DFT results

When tetragonal hafnium tin oxide (HfSnO4) in P-4m2 is calculated with GW (G0W0 from PBE), the theoretical band gap E_g is 2.93 eV.
When tetragonal Pb6S3Se2Te in P4/mmm (external pressure of 0.5 GPa) is calculated with PBE, the theoretical band gap E_g is 0.35 eV.
We ran HSE06@PBE on trigonal indium gallium aluminum phosphide (InGaAl2P4) in P3m1 and found that its theoretical band gap E_g is 1.98 eV.
When cubic Ba2BiTaO6 in Fm-3m (under biaxial strain of +1.6% in the (001) plane, other dimensions fixed) is calculated with PBE, the theoretical band gap E_g is 2.74 eV. When Ba2BiTaO6 (R-3) is measured, the band gap is 3.2 eV (film, 40 nm, optical absorption).
When PbBr2 in Cmce (-0.5% biaxial strain in the (001) plane) is calculated with HSE06, the theoretical band gap E_g is 3.23 eV. In the lab, unstrained PbBr2 (Pnma) shows an optical gap of 3.93 eV (8 K, two-photon excitation spectroscopy).
When monoclinic tungsten molybdenum aluminum nitride (WMo2AlN4) in Cm ((001)-plane biaxial strain: +2.25%) is calculated with PBE, the theoretical band gap E_g is 0.00 eV.
When orthorhombic dipotassium tritelluride (K2Te3) in Pnma is calculated with HSE06@PBE, the theoretical band gap E_g is 1.36 eV.
When 8H-SiC in P63mc (+1.6% uniaxial strain along [1-100]) is calculated with HSE06@PBE, the theoretical band gap E_g is 2.59 eV. In the lab, unstrained SiC (8H, P63mc) shows a band gap of 2.86 eV (indirect, exciton gap).
We ran HSE06@PBE on Zn3CdF8 in Pm-3m and found that its theoretical band gap E_g is 5.09 eV.
When cubic InB3N4 in P-43m is calculated with r2SCAN, the theoretical band gap E_g is 3.86 eV.
When rhombohedral calcium platinum oxide (Ca4PtO6) in R-3c (keeping the Sr4PtO6 lattice) is calculated with r2SCAN, the theoretical band gap E_g is 2.58 eV.
When orthorhombic AlBN2 in Pmmn (external pressure of 4 GPa) is calculated with r2SCAN, the theoretical band gap E_g is 3.92 eV.
We ran PBEsol on MoAl2 in I4/mmm and found that its theoretical band gap E_g is 0.00 eV. Measurements on MoAl2 (phase not stated) find a band gap of 0 eV (metallic, no gap).
We ran HSE06@PBE on Ba3SnTa2O9 in P63/mmc and found that its theoretical band gap E_g is 3.22 eV.
We ran SCAN on CuScSiO4 in I212121 (at 3 GPa) and found that its theoretical band gap E_g is 1.59 eV.
When Ga2Al3P5 in I-4m2 (at 6 GPa) is calculated with r2SCAN, the theoretical band gap E_g is 1.74 eV.